Simulation summary

MACE-MPA-0+D3(BJ) (machine-learned potential) run on ordered Cd₀.₄Zn₀.₆S₀.₈Se₀.₂ (I-4m2) finished: bulk modulus K = 67 GPa
HSE run on Cu2HgBrCl2I (P1), +0.8% biaxial strain in the (001) plane finished: lowest optical phonon frequency at Γ (imaginary shown as negative) = 32.01 cm⁻¹
SCAN+rVV10 run on zinc-blende ZnS (F-43m) finished: mean atomic volume = 19 Å3/atom; vs measured: volume 19.78 Å³/atom (diffraction)
r2SCAN+rVV10 run on Ni₅SbTe₂ (I4/mmm) (remark: without LO-TO splitting) finished: highest Γ-point phonon frequency = 267 cm⁻¹